Simulation summary

At the LDA level, TiPdAu in I4mm (-3% uniaxial strain along [110]) shows a volume of 15.0 Å³ per atom.

According to HSE06, Ta3Cr2 in I4/mmm has a mean density of states in a window of roughly ±0.2 eV centred on E_F of 0.832 states/eV per atom.

At the r2SCAN level, Sc2Ti3N4 in P-3m1 shows a formation enthalpy of -1.89 eV atom⁻¹.

At the r2SCAN level, LaSiBi2 in P4/mmm, #123 shows a formation enthalpy of -0.31 eV atom⁻¹.

At the WC level, Mn2FeCoP4 in I-4 shows a mean density of states in a window of roughly ±0.2 eV centred on E_F of 0.784 states/eV per atom, a spin polarisation near the Fermi level of -29.32 % and a largest on-site spin moment of 1.627 μ_B.

When MnNiSb (F-43m) is measured, the ordered moment is 3.85 μB (for Mn, XMCD sum rules). According to PBEsol, half-Heusler MnNiSb has a mean density of states in a window of roughly ±0.2 eV centred on E_F of 0.245 states/eV per atom, an average electron speed at the Fermi level of 8.151 10⁵ m/s, a spin polarisation near the Fermi level of 93.94 % and a largest on-site spin moment of 3.614 μ_B.

According to HSE06, SrBaCs2Te2F2 in P4mm, #99 has a calculated band gap of 1.94 eV.

According to r²SCAN-L, PbCd2S3 in I4/mmm, #139 (at the lattice parameters of Cd2HgS3) has a mean density of states in a window of roughly ±0.2 eV centred on E_F of 0.071 states/eV per atom.